{"compound": "Zr6ZnO", "space_group": "P-1", "method": "r2SCAN", "cell volume per atom [Å³/atom]": 20}
{"compound": "Ti4TaB6", "space_group": "Cmmm", "method": "r2SCAN", "cell volume per atom [Å³/atom]": 10}
{"compound": "AlTi4Se4S4", "space_group": "F-43m", "method": "r2SCAN", "cell volume per atom [Å³/atom]": 21}
{"compound": "Rh2Pb3", "space_group": "R-3c", "method": "r2SCAN", "cell volume per atom [Å³/atom]": 24}
{"compound": "CdZnMnTe3", "space_group": "Imm2", "method": "r2SCAN", "cell volume per atom [Å³/atom]": 32}
{"compound": "Ca3FeRhO6", "space_group": "R-3c", "method": "r2SCAN", "cell volume per atom [Å³/atom]": 12, "experiment": "volume = 11.94 Å³/atom (diffraction)"}
{"compound": "Zr4AsTe5", "space_group": "C2/m", "method": "r2SCAN+rVV10", "cell volume per atom [Å³/atom]": 27}
{"compound": "Ni2SnSi", "space_group": "Pbcm", "method": "r2SCAN", "cell volume per atom [Å³/atom]": 14}